DFT results

crystal; symmetry; system; method; remark; calculated band-gap energy [eV]; measured
orthorhombic TiZrHf2O8; Cmm2; -3% uniaxial strain along [100], other dimensions held; HSE06; -; 4.26; -
tetragonal NbZrPb2O6; P4/mmm; at 12 GPa; LAK; -; 0.00; -
SrHg2PAs; P4mm; -; HSE03; -; 0.00; -
tetragonal tantala (Ta2O5); I4/mmm; at 2.5 GPa; HSE06@PBE; -; 3.51; Ta2O5 (Amm2) at ambient pressure: band gap = 4.0 eV (powder, diffuse reflectance)
orthorhombic ZnCd2MgS4; Pmmm; at 3 GPa; r²SCAN; -; 0.73; -
trigonal PbSnSSe; P3m1; -; B3LYP; doubtful: the step to a band edge, which was taken from another method's bands, may not hold here; 0.53; -
orthorhombic zirconium silicate (ZrSiO4); Cmmm; at 3 GPa; PBEsol; -; 1.46; ZrSiO4 (I41/amd) at ambient pressure: band gap = 7.1 eV (estimate from synchrotron-excited luminescence spectra)
hexagonal ordered W0.5Mo0.5Se2; P-6m2; -; GW (G₀W₀@PBEsol); -; 1.30; W0.5Mo0.5Se2 (monolayer, P63/mmc): optical gap = 1.65 eV (monolayer, 12 K, photoluminescence)
orthorhombic CdCoB2; Amm2; -; PBE; -; 0.00; -
InBi2SbTe6; -; two-dimensional (2D) nanosheet; HSE06; doubtful: the step to a band edge, which was taken from another method's bands, may not hold here; 1.04; -
Cr2TaNbO8; Imm2; -; HSE06; -; 3.30; -
rhombohedral VNaO2; R-3m; -; r²SCAN; "not the ground state; doubtful: so small a gap may close between the k-points"; 0.04; -
trigonal ordered Ge0.9375Si0.0625; P3m1; +2.4% biaxial strain in the (0001) plane; HSE06; doubtful: the step to a band edge, which was taken from another method's bands, may not hold here; 0.00; -
hexagonal ordered W0.5Mo0.5S2; P-6m2; at 1.5 GPa; PBEsol0; -; 1.89; W0.5Mo0.5S2 (alloy, P63/mmc) at ambient pressure: band gap = 1.4 eV (photoluminescence at ambient conditions)
trigonal Al2GaP3; P3m1; -; GW (G₀W₀@PBE); -; 2.19; -
orthorhombic ordered W0.75Mo0.25Te2; Pmm2; -; PBE+D3(BJ); -; 0.68; -
monoclinic PdPtSe4; P21/c; +2% uniaxial strain along [001]; LDA; -; 0.00; -
monoclinic ordered Zr0.5Ti0.5O2; C2/m; -0.5% biaxial strain in the (001) plane; PBE; -; 2.67; unstrained Zr0.5Ti0.5O2 (alloy, Pbcn): band gap = 3.65 eV (diffuse reflectance at room temperature)
trigonal AlBN2; P3m1; -; HSE06@PBE; -; 5.54; -
orthorhombic SnPdPtSi; Pmc21; -; PBE; -; 0.00; -
θ-tantalum nitride; -; -; PBEsol; -; 0.00; TaN (ε, hexagonal, P-62m): band gap = 0 eV (a metal, no gap)
orthorhombic GaCuAsBr; I212121; +2.25% shear strain between [100] and [010]; HSE06; -; 0.95; -
monoclinic Sn5MgO6; Cm; at 9 GPa; HSE06@PBE; -; 0.42; -
orthorhombic AlB3N2P2; Pmm2; -; HSE06@PBE; -; 0.60; -